Calculated properties

r²SCAN predicts that a sheet of MnP2SnSeS5 (remark: doubtful) has an ionisation energy of 5.43 eV.
PET-OMAD-S+D3(BJ) (machine-learned potential) gives a sheet of delta-GaSe [P63mc] (2 layers) a cleavage energy of 0.49 J/m2.
optB88-vdW gives the TiO2(001) surface [Pnma] (4.5-Å-thick slab) an ionisation energy of 6.37 eV. In experiments on TiO2 (P42/mnm), the ionisation energy is 7.57 eV (single crystal, (001) face, UPS work function plus XPS valence-band edge).
GGA-PBE gives the SrNi2Ge2(100) surface [I4/mmm] (6.3-Å-thick slab) a nearest-neighbor distance averaged over all atoms of 2.498 Å, a film thickness (nucleus to nucleus) of 4.605 Å and a shortest nearest-neighbor distance of 2.268 Å.
r²SCAN gives the ordered CdS0.8Se0.2(11-20) surface [R3m] (4.2-Å-thick slab) a surface energy of 0.37 J/m2.
RPBE predicts that the cubic ZrOS(001) surface (11.4-Å-thick slab) has an ionisation energy of 4.68 eV.
r²SCAN predicts that the FeB-type YNi(010) surface (8.1-Å-thick slab) (remark: doubtful: it includes the strain energy of another functional's geometry) has a surface energy of 1.39 J/m2.
GGA-PBEsol gives the Ca2Au2Pb(100) surface [P4/mbm] (4.0-Å-thick slab) a surface energy of 0.89 J/m2.
PET-OMat-S (machine-learned potential) predicts that a Ge(C)^{0} center (next to 3 C and 1 Ge) in GeC7 [P-43m] (64-atom supercell, Ge-rich conditions) has a formation energy of 4.50 eV.
PBE+D3(BJ) predicts that the LiF(001) surface (10.0-Å-thick slab) has a calculated Eg^dir of 6.934 eV. When bulk LiF (Fm-3m) is measured, the band gap is 13.7 eV (single crystal, optical absorption).
GGA-PBEsol predicts that the (11-20) surface of GaAl2As3 [P3m1] (10.0 Å film) has a calculated Eg^dir of 1.003 eV.
SCAN predicts that ZrTaC2 [R-3m] has a DOS within ~0.4 eV of EF of 0.268 states/eV per atom.
PBE+D3 gives an As(S) center (site 3 of 3) in ordered ZnS0.75Se0.25 [P3m1] (dopant: As, 16.7%) a calculated maximum gap around the Fermi energy of 0.332 eV and a calculated energy gap between occupied and unoccupied states of 0.000 eV.
GGA-PBEsol gives the NiAs-type TiAs(11-20) surface [P63/mmc] (5.4-Å-thick slab) a DOS within ~0.4 eV of EF of 0.806 states/eV per atom.
vdW-DF predicts that HfZr2SnO8 [P-42m] (remark: doubtful: the cell and its end members may not have kept one structure) has an energy of mixing ΔE_mix (reference states: HfZr3O8 and HfSn3O8, both in space group P-42m) of -3.087 meV per atom.
GGA-PBE predicts that Al3BN4 [P-43m] has a maximum phonon frequency at Γ (simulation cell) of 752.2 cm⁻¹ and an energy of mixing ΔE_mix (reference states: BN and AlN, both in space group F-43m) of 216.7 meV per atom.
GGA-PBEsol predicts that ordered Si0.5Ge2.5N4 [I-4] has a mean atomic volume of 11.0 Å3/atom.
HSE06@PBE predicts that the HfO2(001) surface [Pbca] (10.1-Å-thick slab) has an electron affinity (EA) of 3.33 eV. When HfO2 (phase not stated) is measured, the electron affinity is 2.5 eV.
GGA-PBEsol predicts that NbO2 [I41/a] has an a-axis lattice constant of 9.610 Å and a unit cell dimension c of 5.991 Å.
MACE-MPA-0 (machine-learned potential) predicts that a Cl(N) center in TiN (site fraction 1/16) has a substitutional energy of 3.96 eV.
PET-OMat-S (machine-learned potential) gives the ordered Hf0.5Ti0.5O2(010) surface [Pc] (10.5-Å-thick slab) a surface energy of 0.67 J/m2.
r²SCAN predicts that a 2D sheet of ZrSn3Se8 has an ionisation energy of 6.39 eV.
AM05 gives ordered HgSe0.5S0.5 [P-4m2] (remark: doubtful) a G_Hill of 11.80 GPa, a polycrystalline Young's modulus (Hill) of 32.94 GPa, a Poisson's ratio from the Hill-averaged bulk and shear moduli of 0.396, an aggregate compressional wave velocity VP of 3.010 km s⁻¹, a S-wave velocity of the polycrystalline material of 1.250 km s⁻¹ and an elastic Debye temperature θD of 138.4 K.
PBE0@PBE predicts that the (001) face of zabuyelite (Li2CO3) (5.8-Å-thick slab) has an ionisation energy of 7.83 eV.
GGA-PBEsol gives a B(C) center (next to 6 Nb) in ordered Ta0.6Nb0.4C [R-3m] (dopant: B, 20%) a DOS within ~0.4 eV of EF of 0.326 states/eV per atom.
GGA-PBEsol predicts that Ir3Co7 [P3m1] has a DOS within ~0.4 eV of EF of 1.137 states/eV per atom, a near-EF spin polarization of -21.80 % and a largest single-site spin moment (m_max) of 1.640 μ_B.
GGA-PBE predicts that a 2D sheet of GeCrTe3 has a largest single-site spin moment (m_max) of 2.792 μ_B.
GGA-PBE predicts that ZnGeSb2 [P-4m2] has an a-axis lattice constant of 4.327 Å and a unit cell dimension c of 5.521 Å.
vdW-DF gives a Nb(Hf) center in HfZrSe2Te2 [P-3m1] (site fraction 1/4) (remark: doubtful) a DOS within ~0.4 eV of EF of 0.335 states/eV per atom.
r²SCAN predicts that the rutile MgF2(110) surface [P42/mnm] (13.1-Å-thick slab) (remark: doubtful: it includes the strain energy of another functional's geometry) has a surface energy of 0.79 J/m2.
GGA-PBE predicts that the monoclinic NiP2(001) surface (7.3-Å-thick slab) has a work function of 5.04 eV.
GGA-PBE gives the hexagonal GeO2(0001) surface (7.7-Å-thick slab) an ionisation energy of 8.21 eV.